Q: What does PET-OMAD-S (machine-learned potential) give for tetragonal Zn2AsBr [P-4m2, #115] (remark: without LO-TO splitting)?
A: The highest Γ-point phonon frequency is 292 cm⁻¹.

Task: estimate the PBEsol result for trigonal Al3N2Sb [P3m1, #156] (remark: doubtful).
Answer: DOS within ~0.4 eV of EF 0.205 states/eV per atom

Task: estimate the MACE-MPA-0 (machine-learned potential) result for tetragonal Mg2WCu3 [P4/mmm, #123].
Answer: c44 77.53 GPa, VRH Poisson's ratio 0.323, longitudinal wave velocity of the polycrystalline aggregate 4.665 km s⁻¹, polycrystalline shear wave velocity 2.385 km s⁻¹ and θD from elastic constants 325.3 K

Task: estimate the r²SCAN result for tetragonal BeCu2GeSe4 [I-42m, #121] (remark: without LO-TO splitting).
Answer: highest Γ-point phonon frequency 491 cm⁻¹

Q: What does r²SCAN give for tetragonal LiAgAl2Se4 [I-42m, #121] (+3.6% shear strain between [110] and [001])?
A: The lowest ω_opt(Γ) (< 0 if imaginary) is 56.23 cm⁻¹, the mean clamped-ion dielectric constant is 5.285 and the zero-frequency electronic refractive index (directional average) is 2.299.

Task: estimate the SG4 result for tetragonal CsKSe [P4_2/mmc, #131] (on the lattice of CsKS).
Answer: lowest ω_opt(Γ) (< 0 if imaginary) 48.92 cm⁻¹

Task: estimate the LMBJ result for InGaAlN3 [P3m1] (remark: doubtful).
Answer: hole effective mass (harmonic mean over directions) 0.637 m_e

Q: What does PBEsol give for monoclinic Y2HfTiN2O4 [C2, #5] (remark: doubtful: the cell and its end members may not have kept one structure)?
A: The enthalpy of mixing ΔH_mix from the I212121 end members YTiNO2 and YHfNO2 is 8.321 meV/atom.

Task: estimate the PET-OMat-S (machine-learned potential) result for tetragonal SrPdZnAl2 [I4mm, #107].
Answer: volume per atom 20.8 A^3/atom

Task: estimate the PET-OMat-S (machine-learned potential) result for cubic SrAg5 [F-43m, #216] (at 0.5 GPa).
Answer: volume per atom 21.3 A^3/atom
In the lab, SrAg5 (P6/mmm) at ambient pressure shows a volume of 21.29 Å³/atom (diffraction).

Q: What does PBEsol give for orthorhombic ScAl2N3 [Imm2, #44]?
A: The lowest ω_opt(Γ) (< 0 if imaginary) is 208.0 cm⁻¹, the mean clamped-ion dielectric constant is 5.611 and the zero-frequency electronic refractive index (directional average) is 2.369.

Q: What does PET-OMat-S (machine-learned potential) give for LaCu2Al3 [P6/mmm]?
A: The lowest ω_opt(Γ) (< 0 if imaginary) is 112.6 cm⁻¹.

Q: What does LDA give for hexagonal YHBr2 [P6_3/mmc, #194] (+2.4% biaxial strain in the (0001) plane) (remark: without LO-TO splitting)?
A: The highest Γ-point phonon frequency is 1089 cm⁻¹.

Q: What does rigid-ion Morse (force field) give for titanite-type CaGe2O5 [C2/c, #15] (-1% biaxial strain in the (001) plane)?
A: The strain energy is 1.920 meV/atom and the ⟨σ∥⟩ (tension positive) is -2.642 GPa.

Q: What does WC give for trigonal Ga2AlPSb2 [P3m1, #156] (+2% biaxial strain in the (10-10) plane, other dimensions held)?
A: The DOS within ~0.2 eV of EF is 0.046 states/eV per atom.

Q: What does LDA give for tetragonal Cd4SSeTe2 [P-42m, #111]?
A: The θD from elastic constants is 179.3 K.

Task: estimate the optB88-vdW result for rhombohedral Zr2Ir3Al2 [R-3m, #166] (remark: doubtful: it includes the strain energy of another functional's geometry).
Answer: heat of formation -0.87 eV atom⁻¹

Q: What does PBEsol give for LaSc2In2N5 [Imm2]?
A: The volume per atom is 13.1 A^3/atom.

Q: What does rMS-RPBEl give for monoclinic Cd3ZnS3Te [Pm, #6]?
A: The heat of formation is -0.54 eV atom⁻¹.

Task: estimate the HSE06 result for Mg3Ni4Pd2Sb3 [Imm2].
Answer: calculated band gap Eg 0.00 eV

Q: What does HSE12 give for Cu3Au-type Ni3Sn (remark: without LO-TO splitting)?
A: The highest Γ-point phonon frequency is 259 cm⁻¹.

Q: What does r²SCAN give for orthorhombic VIr (-1.5% uniaxial strain along [100])?
A: The DOS within ~0.2 eV of EF is 0.470 states/eV per atom, the average vF is 3.201 10⁵ m/s, the strain energy is 3.190 meV/atom and the uniaxial stress σ (positive in tension) is -5.240 GPa.

Q: What does AM05 give for tetragonal Pb2Fe2OS2F2 [I4/mmm, #139] (at 2 GPa)?
A: The DOS within ~0.2 eV of EF is 0.487 states/eV per atom, the degree of spin polarisation around EF is -50.34 % and the maximum local spin moment is 3.296 μ_B.

Task: estimate the r2SCAN+SOC result for trigonal Zn2LaAs2 [P-3m1, #164].
Answer: DOS within ~0.2 eV of EF 0.354 states/eV per atom